Simulation summary

At the HSE12 level, Cs3RbMg4P4 (I4mm, tetragonal) shows a theoretical E_gap of 2.5 eV. At the optB88-vdW level, a (001) slab of beta-osmium tetraphosphide (film 4.7 angstroms in thickness) shows a theoretical E_gap of 0.0 eV. Experimentally, bulk OsP4 (h, triclinic, P-1) has a band gap of 0.6 eV (powder, 450 to 500 K, thermal gap, twice the resistivity activation energy, resistivity vs temperature). According to LDA, a 2D sheet of ScTaS4 (P2/m, monoclinic) (2L) (remark: doubtful: the gap is so narrow that the bands may be crossed or inverted) has a theoretical E_gap of 0.1 eV. At the optB86b-vdW level, ZrSeTe (P2_1/m, monoclinic) shows a theoretical E_gap of 0.0 eV. At the LDA level, a (11-20) slab of lithium sulphide (Li2S) (P6_3/mmc, hexagonal) (film 9.7 angstroms in thickness) shows a theoretical E_gap of 3.1 eV. According to HSE06, Cd3ZnTe2Se2 (C2, monoclinic) has a theoretical E_gap of 1.7 eV. At the rVV10 level, a 2D sheet of orthorhombic silicon diphosphide (Pnma, orthorhombic) (1L) shows a theoretical E_gap of 1.5 eV. When bulk SiP2 (Pnma) is measured, the optical gap is 2.06 eV (5.5 K, A-exciton photoluminescence). According to HSE06, a (100) slab of Sr2TeH2 (I4/mmm, tetragonal) (film 6.2 angstroms in thickness) (remark: doubtful: the run may have ended in a false, metastable or unconverged electronic or spin state) has a theoretical E_gap of 1.1 eV. At the PBEsol level, ordered HgSe0.5Te0.5 (I-42m, tetragonal) shows a theoretical E_gap of 0.0 eV. According to HSEsol, Y5ZrSb6 (C2/m) has a theoretical E_gap of 0.0 eV. According to PBE0-1/3, Hf4TeSe3H4I4 (R3m, rhombohedral) has a theoretical E_gap of 3.5 eV. At the HSE12+SOC level, a (010) slab of CsPdCl3 (Ibam, orthorhombic) (film 13.6 angstroms in thickness) shows a theoretical E_gap of 3.8 eV.